Crystal  Symmetry  System  Functional  Remark  Result  experiment
zinc thioindate  P63mc, no. 186  neutral S monovacancy (next to 3 In and 1 Zn), calculated in a cell of 42 atoms  HSE06@PBE  -  computed largest energy gap near the Fermi level 1.067 eV; computed ε(lowest unoccupied) − ε(highest occupied) 1.067 eV  undoped ZnIn2S4 (hexagonal, P63mc): band gap 2.4 eV (powder, UV-vis diffuse reflectance)
YRhNiB2C  I-4m2  (100) surface, 5.4 Å film  r2SCAN  -  work function 4.08 eV  -
K3NaP2O6F2  P-3m1  -  r²SCANh  -  computed largest energy gap near the Fermi level 6.317 eV; computed ε(lowest unoccupied) − ε(highest occupied) 6.317 eV  -
ZrNi2Ge3(101) surface  I4/mmm, no. 139  thickness t = 7.7 Å  PBEsol  -  work function 4.77 eV  -
Mn2HfWO8  Cmmm, no. 65  -  PBEsol  not the ground state  Debye temperature derived from elastic moduli 474.7 K  -
Fe3Co2(001) surface  I4/mmm, no. 139  thickness t = 14.1 Å  r2SCAN  -  work function 3.83 eV  -
La2PdCu3Ge4  P-4m2, no. 115  neutral Cu-on-La antisite, 30-atom host supercell, chemical potentials taken from the elemental phases  MACE-MPA-0 (machine-learned potential)  -  formation energy 4.27 eV  -
CaHe2ZrF6  Fm-3m, no. 225  neutral Ca monovacancy, calculated in a cell of 40 atoms  B1WC  doubtful: the cell's symmetry or starting geometry may have kept it from a lower structure  computed largest energy gap near the Fermi level 7.800 eV; computed ε(lowest unoccupied) − ε(highest occupied) 0.296 eV; maximum spin magnetic moment on a single atom 0.303 Bohr magnetons  -
ZrTi2V2N5  I4/mmm  (110) surface, 4.2 Å film  PBEsol+DMFT  -  largest paramagnetic-state d-shell local moment at long times 0.918 Bohr magnetons; largest instantaneous d-electron local moment 1.954 Bohr magnetons; quasiparticle mass enhancement 2.058  -
TaNb4Mn5(101) surface  P4/mmm, no. 123  thickness t = 11.9 Å  HSE06  -  work function 3.73 eV  -
VMo2TaS8  P3m1, no. 156  neutral S monovacancy (site 6 of 8), calculated in a cell of 36 atoms  rVV10  -  near-Fermi-level density of states (DOS, window half-width ≈ 0.4 eV) 0.322 states/eV per atom; maximum spin magnetic moment on a single atom 0.803 Bohr magnetons  -
anatase (titanium(IV) oxide)  -  As-for-O substitution, 1 of 20 replaced  r²SCAN+rVV10  doubtful: it includes the strain energy of another functional's geometry  substitution energy E_sub 7.84 eV  -
La3ZnAl3Si2  P-62m  -  r2SCAN  -  volume 22.5 Å³ per atom  -
calcium metaniobate(010) surface  C2/m, no. 12  thickness t = 7.6 Å  r2SCAN  -  electron affinity 2.77 eV  -
Fr2AgInCl6  Fm-3m, no. 225  neutral Fr monovacancy, calculated in a cell of 40 atoms  r²SCAN+D4  -  maximum spin magnetic moment on a single atom 0.107 Bohr magnetons  -
Gd2AgZn  P4/mmm  -  CHGNet 0.3.0 (machine-learned potential)  -  volume 24.3 Å³ per atom  -